Calculated properties

Task: estimate the DFT (r2SCAN) result for TiAl2 [Pmmn].
Answer: electron-phonon coupling strength λ 0.539 and conduction-electron mean free path at 300 K 6.301 nm

Task: estimate the DFT (r2SCAN) result for MoSi6Ti2 [C222].
Answer: electron-phonon coupling strength λ 0.244 and conduction-electron mean free path at 300 K 14.50 nm

Task: estimate the DFT-PBEsol result for C3TaTi2 [Immm].
Answer: electron-phonon coupling strength λ 0.431 and conduction-electron mean free path at 300 K 8.058 nm

Q: What does DFT (r2SCAN) give for TiWN2 [Pmmn] (remark: doubtful)?
A: The electron-phonon coupling strength λ is 0.124 and the conduction-electron mean free path at 300 K is 19.51 nm.

Q: What does DFT (r2SCAN) give for Ag2AlCu [P2/m]?
A: The electron-phonon coupling strength λ is 0.350 and the conduction-electron mean free path at 300 K is 14.97 nm.

Task: estimate the DFT (r2SCAN) result for WVSiGe3 [Cm].
Answer: electron-phonon coupling strength λ 0.230 and conduction-electron mean free path at 300 K 9.279 nm

Task: estimate the DFT-PBEsol result for SrCuZn2In [Imm2] (on the lattice of SrAgZn2In).
Answer: electron-phonon coupling strength λ 0.602 and conduction-electron mean free path at 300 K 5.971 nm

Q: What does DFT-PBEsol give for ordered TiGe0.5Si0.5 [Amm2]?
A: The electron-phonon coupling strength λ is 0.218 and the conduction-electron mean free path at 300 K is 8.494 nm.

Task: estimate the DFT (r2SCAN) result for MgScCu2 [Fm-3m].
Answer: electron-phonon coupling strength λ 0.382 and conduction-electron mean free path at 300 K 6.972 nm

Task: estimate the DFT (r2SCAN) result for HfCu3S4 [P-43m] (remark: doubtful).
Answer: electron-phonon coupling strength λ 0.518 and conduction-electron mean free path at 300 K 1.750 nm

Task: estimate the DFT (r2SCAN) result for TiAl7 [Fm-3m].
Answer: electron-phonon coupling strength λ 0.618 and conduction-electron mean free path at 300 K 5.711 nm

Task: estimate the DFT (r2SCAN) result for AgRuW2 [Cmmm].
Answer: electron-phonon coupling strength λ 0.575 and conduction-electron mean free path at 300 K 6.114 nm

Task: estimate the DFT (r2SCAN) result for Hf2Ir [I4/mmm] (remark: doubtful).
Answer: electron-phonon coupling strength λ 0.276

Q: What does DFT-PBEsol give for AlCuW [Imma] (keeping the TaCuAl lattice)?
A: The electron-phonon coupling strength λ is 0.363 and the conduction-electron mean free path at 300 K is 5.287 nm.

Task: estimate the DFT (r2SCAN) result for elemental silver.
Answer: electron-phonon coupling strength λ 0.142 and conduction-electron mean free path at 300 K 49.32 nm
Measurements on it find an electron–phonon coupling constant of 0.1 (empirical, from tunnelling, Tc and specific heat).

Q: What does DFT (r2SCAN) give for B2HfMo [Amm2] (keeping the TaMoB2 lattice)?
A: The electron-phonon coupling strength λ is 0.115 and the conduction-electron mean free path at 300 K is 27.83 nm.

Q: What does DFT-PBEsol give for Ca2AuNi2 [Immm] (on the lattice of Ca2RhNi2)?
A: The electron-phonon coupling strength λ is 0.195 and the conduction-electron mean free path at 300 K is 11.29 nm.

Q: What does DFT-PBEsol give for VPt2 [Cmcm]?
A: The electron-phonon coupling strength λ is 0.419 and the conduction-electron mean free path at 300 K is 3.658 nm.

Task: estimate the DFT-PBEsol result for LaGa2 [Fd-3m].
Answer: electron-phonon coupling strength λ 0.987 and conduction-electron mean free path at 300 K 2.798 nm

Q: What does DFT (r2SCAN) give for AlRuTa2 [Immm]?
A: The electron-phonon coupling strength λ is 0.491 and the conduction-electron mean free path at 300 K is 5.128 nm.

Q: What does DFT (r2SCAN) give for LaNi4Si [Cmmm]?
A: The electron-phonon coupling strength λ is 0.352 and the conduction-electron mean free path at 300 K is 5.104 nm.

Task: estimate the DFT-PBEsol result for L12 NbZn3.
Answer: electron-phonon coupling strength λ 0.174 and conduction-electron mean free path at 300 K 14.45 nm

Q: What does DFT-PBEsol give for Si2GeAl [Cm]?
A: The electron-phonon coupling strength λ is 0.737 and the conduction-electron mean free path at 300 K is 8.112 nm.

Task: estimate the DFT (r2SCAN) result for ordered Ta0.5Nb0.5 [Fd-3m].
Answer: electron-phonon coupling strength λ 1.202 and conduction-electron mean free path at 300 K 2.817 nm
As measured, TaNb (alloy, Im-3m) has an electron–phonon coupling constant of 0.708 (by McMillan's formula).